Simulation summary

PBEsol predicts that RbTlAg$_{2}$Te$_{2}$ (P$\bar{3}$m1, #164) (ordering with P$\bar{3}$m1 symmetry, 62% of pairs unlike) has a formation energy from the elements of -0.37 eV per atom.

r2SCAN gives PbTaNO2 (Imma) (on the lattice of BaTaNO2) a hole effective mass m$_{h}$* harmonically averaged over directions of 0.378 m0.

PBEsol gives Cs2Li4ReO6 (P-3m1) (on the lattice of Cs2Li4UO6) a calculated bandgap energy of 0.00 eV.

r2SCAN predicts that Co$_{2}$Pt$_{2}$Ni$_{3}$ (Cmmm, #65) has an average volume per atom of 12.3 Å³/atom.

LDA predicts that AsS2 (Pa-3) (remark: doubtful: it includes the strain energy of another functional's geometry) has an energy difference ΔE with respect to the P21 phase of 245.2 meV per atom.

mTASK predicts that 1T-NbS$_{2}$ has an average DOS within approximately ±0.2 eV of the Fermi level of 0.523 states/eV per atom and a Fermi velocity averaged over the Fermi surface of 5.060 10⁵ m/s.

r²SCAN+D3(BJ) predicts that PF$_{3}$ (Ama2, #40) (under 2 GPa) (remark: doubtful) has an electron band mass of 2.28 m0.

PBEsol predicts that Rh$_{2}$Cu$_{7}$ (P$\bar{3}$1m, #162) has a B$_{0}$ of 195 GPa.

r2SCAN predicts that orthorhombic NiGe (+1.2% shear deformation between [100] and [001]) has an average nearest-neighbor distance ⟨d$_{NN}$⟩ of 2.324 angstrom, a shortest Ni nearest-neighbour distance of 2.315 angstrom and a largest Ni–ligand distance in the first coordination shell of 2.836 angstrom.

SevenNet-l3i5 (machine-learned potential) gives GdCoPb$_{5}$ (P4/mmm, #123) (biaxially strained by +2% in the (001) plane, cell otherwise fixed) an elastic strain energy of 7.348 meV per atom and an average in-plane stress (tensile positive) of 2.053 GPa.

GW (G₀W₀@PBE) gives TeF$_{6}$ (Im$\bar{3}$m, #229) (under 6 GPa) a calculated direct band gap of 9.749 eV.

PBEsol gives W$_{2}$Mo$_{5}$ (I4/mmm, #139) an average volume per atom of 15.4 Å³/atom.

r²SCAN+D3(BJ) predicts that C$_{22}$H$_{19}$NOSe (P1, #1) (under 2 GPa) has a unit-cell parameter a of 6.670 angstrom, a b-axis length of 7.521 angstrom, a c-axis length of 8.799 angstrom, a volumetric mass density of 1.668 g/cm3, an average nearest-neighbor distance ⟨d$_{NN}$⟩ of 1.137 angstrom and a shortest O nearest-neighbour distance of 1.226 angstrom. In the lab, C22H19NOSe (P1) shows a = 6.916, b = 7.839, c = 9.235 Å (single crystal, 100 K, single-crystal X-ray diffraction, on the paper's own axes).

SevenNet-0 (machine-learned potential) predicts that Y$_{2}$Hf$_{2}$Ni$_{3}$ (R$\bar{3}$m, #166) has a formation energy from the elements of -0.32 eV per atom.

PBEsol predicts that Ta$_{3}$Pt$_{4}$Cu (Pmmm, #47) has an average volume per atom of 15.3 Å³/atom.

r2SCAN predicts that AgIn$_{5}$ (Cmmm, #65) (+0.8% biaxial strain parallel to (100)) has a unit-cell parameter a of 4.515 angstrom, a b-axis length of 14.18 angstrom, a c-axis length of 4.598 angstrom, a volumetric mass density of 7.697 g/cm3, an average nearest-neighbor distance ⟨d$_{NN}$⟩ of 3.197 angstrom and a shortest Ag nearest-neighbour distance of 3.185 angstrom.